Formula	Space group	Case	Method	Remark	Result	measured
Sn2NiCoPd2Si2	Pm, No. 6	-	LAK	doubtful: it includes the strain energy of another functional's geometry	formation energy 0.00 eV/atom	-
SnAuCe	P63mc, No. 186	+2% uniaxial strain along [0001]	DFT-PBEsol	-	calculated band gap 0.00 eV	-
Sb2CuSn	Fm-3m	-	DFT-PBE	doubtful: the cell is unstable against strain in DFT	elastic constant C11 49.60 GPa; elastic constant C12 59.06 GPa; elastic constant C44 -34.96 GPa	-
Sn2Ge3Si3	P3m1, No. 156	at 4 GPa	DFT (LDA)	-	volume 22.2 Å³/atom	-
cubic perovskite PbCsBr3	-	-	BLYP	-	electron effective mass 0.22 m_e	-
CdHgSTe	R3m, No. 160	at 2 GPa	CHGNet 0.3.0 (machine-learned potential)	-	volume 29.6 Å³/atom	-
cinnabar (HgS)	P3221, No. 154	-	PBE+D3(BJ)	-	lowest optical phonon at the zone centre (negative if imaginary) 32.04 cm⁻¹	-
SnZrS4	P2/m, No. 10	-2% uniaxial strain along [001]	PBE+D3(BJ)	without LO-TO splitting	highest zone-center phonon 335 cm-1	-
TiO2	P6222, No. 180	-	DFT (LDA)	-	energy relative to the P3121 structure 0.04 meV/atom	-
PbRb2SeSO6	R-3m, No. 166	-	SevenNet-0 (machine-learned potential)	-	bulk modulus 27 GPa	-
BiScO3	P63/mmc, No. 194	-	DFT-PBEsol	-	density 6.668 g/cm³; mean distance to the nearest neighbour 2.226 Å; lattice constant a 3.688 Å; lattice constant c 12.77 Å; mean distance from the Bi site to its 5 nearest neighbours 2.217 Å	-
Pb4GeSn3	P2, No. 3	-2% uniaxial strain along [001]	DFT (LDA)	-	density of states within about 0.2 eV of the Fermi level 0.121 states/eV per atom; energy relative to the unstrained cell 1.513 meV/atom; uniaxial stress, positive in tension -0.739 GPa	-
tetragonal Zn3P2	-	+1.6% biaxial strain in the (001) plane	LAK	-	calculated smallest direct gap 0.833 eV	unstrained Zn3P2 (P42/nmc): band gap 1.5 eV
HfN	P63/mmc	-3% biaxial strain in the (0001) plane	DFT-r2SCAN	-	volume 11.0 Å³/atom	unstrained HfN (Fm-3m): volume 11.53 Å³/atom (diffraction)
PbTiO3	Amm2	-	DFT-PBEsol	-	energy relative to the R3m structure -0.93 meV/atom	-
RuFe	P4/mmm, No. 123	-0.5% uniaxial strain along [100]	SevenNet-l3i5 (machine-learned potential)	without LO-TO splitting	highest zone-center phonon 306 cm-1	-